First-principles data

Compound, Space group, Theory, Volume after relaxation with a machine-learning interatomic potential instead of DFT [A^3/atom], Energy of formation ΔEf from a machine-learned interatomic potential at the geometry optimized with that potential rather than DFT [eV per atom], "ML-potential decomposition energy (negative if stable, structure relaxed by the potential and not by DFT) [meV/atom]", lab value
K2SeS4, P212121, "a learned potential, on a structure that the potential relaxed and DFT didn't", 26.51, -0.656, 47, -
Bi2Hg4TaCl2F10, P1, "a learned potential, on a structure that the potential relaxed and DFT didn't", 21.08, -1.980, 49, -
SrAs2, P21/c, "a learned potential, on a structure that the potential relaxed and DFT didn't", 26.78, -0.860, 35, -
CuAg3Al2, P-62m, "a learned potential, on a structure that the potential relaxed and DFT didn't", 15.40, -0.047, 61, -
SrAs4, P41212, "a learned potential, on a structure that the potential relaxed and DFT didn't", 29.19, -0.450, 119, -
Sc6Zr2C6NH, Fm-3m, "a learned potential, on a structure that the potential relaxed and DFT didn't", 12.49, -0.909, 28, -
NaPd5Ge2, I4/mcm, "a learned potential, on a structure that the potential relaxed and DFT didn't", 15.10, -0.376, 130, -
Sc3ZrC3O, Pm-3m, "a learned potential, on a structure that the potential relaxed and DFT didn't", 12.26, -1.458, 35, -
Li2Rh2Pd, P63/mmc, "a learned potential, on a structure that the potential relaxed and DFT didn't", 13.42, -0.133, 88, -
yttrium oxytungstate, P212121, "a learned potential, on a structure that the potential relaxed and DFT didn't", 13.24, -3.330, 24, Y2WO6 (P2/c): formation enthalpy = -2929 kJ/mol
AsP, P63mc, "a learned potential, on a structure that the potential relaxed and DFT didn't", 26.24, 0.112, 112, -
GaAlO3, P63/mmc, "a learned potential, on a structure that the potential relaxed and DFT didn't", 9.39, -2.832, 53, -
Ba3GaN3H2, P21, "a learned potential, on a structure that the potential relaxed and DFT didn't", 17.98, -0.651, 29, -
HfAlSi, Cmcm, "a learned potential, on a structure that the potential relaxed and DFT didn't", 16.91, -0.504, 73, -
YCo2Ge, Pnma, "a learned potential, on a structure that the potential relaxed and DFT didn't", 15.60, -0.406, 134, -
Li2Pd5AgH7, Pmmm, "a learned potential, on a structure that the potential relaxed and DFT didn't", 8.66, -0.177, 51, -
CrSiB, Cmcm, "a learned potential, on a structure that the potential relaxed and DFT didn't", 9.48, -0.217, 99, -
silver pyrotungstate, Ima2, "a learned potential, on a structure that the potential relaxed and DFT didn't", 12.42, -1.496, 181, Ag2W2O7 (P-1): volume = 13.88 Å³/atom (diffraction)
Zr2MnNiPt2Sb3, Imm2, "a learned potential, on a structure that the potential relaxed and DFT didn't", 20.14, -0.741, 30, -
WIrB2, Imm2, "a learned potential, on a structure that the potential relaxed and DFT didn't", 10.72, -0.139, 193, -
Ti3O2N2, Cmmm, "a learned potential, on a structure that the potential relaxed and DFT didn't", 10.24, -2.306, 119, -
VClF2, Immm, "a learned potential, on a structure that the potential relaxed and DFT didn't", 16.98, -2.559, 57, -
CaY2As, R-3m, "a learned potential, on a structure that the potential relaxed and DFT didn't", 32.33, -0.744, 144, -
Cu6In7N8, P-4m2, "a learned potential, on a structure that the potential relaxed and DFT didn't", 14.00, 0.140, 195, -